Computed values

| Formula | Space group | System | Method | Remark | Formation enthalpy [eV per atom] | measured |
|---|---|---|---|---|---|---|
| SrY2Se4 | P2/m | - | PET-MAD-S 1.6+D3(BJ) (machine-learned potential) | - | -2.27 | - |
| Cs2Zn2AsP | P-3m1 | (2+2) SL | PET-OMAD-S (machine-learned potential) | - | -0.41 | - |
| BaPt2CuAgAu | Cccm | 1 + 1 superlattice | r²SCAN+rVV10 | - | -0.36 | - |
| Nb3Rh | Pm-3n | - | r²SCAN-L | doubtful: it includes the strain energy of another functional's geometry | -0.27 | - |
| La4Au3Ga | Pmm2 | - | mBEEF | doubtful: it includes the strain energy of another functional's geometry | -0.87 | - |
| MoP2 | Cmc21 | - | r2SCAN | - | -0.56 | - |
| Hf4Au2AlIn | P4/mmm | 1 + 1 superlattice | rVV10 | doubtful: it includes the strain energy of another functional's geometry | -0.31 | - |
| beta-RbCuC2 | - | - | LDA | doubtful: it includes the strain energy of another functional's geometry | 0.55 | - |
| V5Pt | Cmmm | - | PET-OMat-S (machine-learned potential) | - | -0.28 | - |
| MnCrS4 | P-3m1 | (2+2) SL | rev-vdW-DF2 | - | -0.73 | - |
| MoPt2-type VPt2 | Immm | - | rSCAN | doubtful: it includes the strain energy of another functional's geometry | -0.59 | formation enthalpy = -111.6 kJ/mol (direct synthesis calorimetry at 1473 K) |
| MnP-type IrSi | Pnma | - | HSE06 | - | -0.85 | formation enthalpy = -128 kJ/mol (298 K) |
| LaBrClI | P-1 | (2+2) SL | SCAN+rVV10 | doubtful: it includes the strain energy of another functional's geometry | -2.45 | - |
| TiAg | Pmma | - | HSE06 | - | 0.05 | TiAg (P4/nmm): formation enthalpy = -3.199 kJ/mol, or -0.01658 eV/atom (powder, direct synthesis calorimetry) |
| CsRbAg2Cd2Se4 | P-4m2 | 1 + 1 superlattice | HSE06 | - | -0.80 | - |
| Sc3ZnN | Pm-3m | - | r2SCAN | - | -1.12 | - |
| Ta5Nb5Mn2 | Pmmm | 1 + 1 superlattice | MS-PBEl | doubtful: it includes the strain energy of another functional's geometry | -0.01 | - |
| NaSbSe2 | R-3m | - | r2SCAN | - | -0.72 | - |
| Zr2Cu2SiGeP2 | P-4m2 | (1+1) SL | r2SCAN | - | -0.77 | - |
| MnNi5 | Amm2 | - | LDA | doubtful: it includes the strain energy of another functional's geometry | 0.08 | - |
| La2FeRuAl6 | P4/mmm | (2+2) SL | N12 | - | -0.56 | - |
| V4Pt | R-3m | - | PET-MAD-S 1.6 (machine-learned potential) | - | -0.32 | - |
| V3Mo3Sn2 | R32 | (1+1) SL | r2SCAN | - | -0.11 | - |
| BaPdAgBi2 | P4/nmm | - | r2SCAN | - | -0.61 | - |
| LuScCu2Si2 | P-3m1 | 1 + 1 superlattice | WC | doubtful: it includes the strain energy of another functional's geometry | -0.67 | - |
| AgCuAuI4 | I-4 | - | MACE-MPA-0 (machine-learned potential) | - | -0.28 | - |
| Mg4Ta2Pd3Pt3 | P4/mmm | 1 + 1 superlattice | PBEsol | - | -0.67 | - |
| Rb2MnBr4 | I4/mmm | - | PET-OMat-S (machine-learned potential) | not the ground state | -1.49 | - |
| Sc4AuAg2Cd | R-3m | - | SevenNet-0 (machine-learned potential) | - | -0.46 | - |
| CuAgC4N6 | C2/m | (1+1) SL | rev-vdW-DF2 | doubtful: it relaxed to a cell whose proportions differ from the given one's by over 8% | 0.34 | - |
| HfNbMn2 | P4/mmm | - | LDA | doubtful: it includes the strain energy of another functional's geometry | -0.15 | - |
| TaNb3Co4 | I4mm | - | r²SCAN+rVV10 | - | 0.11 | - |